| Crystal | Symmetry | Case | Method | Remark | Result | experiment |
|---|---|---|---|---|---|---|
| Ca3TaN3 | Cmcm | - | HSE06 | - | computed E_gap 1.22 eV | - |
| Al5P3BiSb | R3m | - | SOGGA | - | average DOS within approximately ±0.2 eV of the Fermi level 0.099 states/eV per atom | - |
| TaB (tantalum monoboride) | Cmcm | +1.6% (001) biaxial strain | TM | - | volume 11.4 A^3/atom | unstrained TaB (Cmcm): volume = 11.21 Å³/atom (diffraction) |
| LaCuP | P63/mmc | - | SevenNet-0 (machine-learned potential) | - | volume 20.3 A^3/atom | - |
| Sc2ZnGeO6 | R3 | shear strain of +3.6% between the [11-20] and [1-100] directions | r2SCAN+D3(BJ)-ATM | - | ⟨ε∞⟩ 4.283; directionally averaged long-wavelength refractive index 2.070 | - |
| Zr2SSeTe2 | P3m1 | -0.8% uniaxial deformation along [11-20] | rVV10 | - | volume 27.7 A^3/atom | - |
| Ti3RuZnCd | I4/mmm | - | HSE06 | - | ΔHf -0.29 eV atom⁻¹ | - |
| Ge2BiGaSe5 | Cm | - | optB86b-vdW | - | computed direct band gap 0.847 eV | - |
| Ti3Pt3GeSi2 | Imm2 | - | HSE12s | - | Debye temperature (elastic) 379.3 K | - |
| alpha-molybdenum ditelluride | - | - | HISS+SOC | - | computed E_gap 1.14 eV | band gap = 1.0 eV (single crystal, resistivity versus temperature) |
| Ca4AgZn | P4/mmm | - | PET-OMat-S (machine-learned potential) | without LO-TO splitting | highest phonon wavenumber at q = 0 (without LO–TO splitting) 165 1/cm | - |
| VSnTaS6 | P3m1 | - | optPBE-vdW | - | ΔHf -0.84 eV atom⁻¹ | - |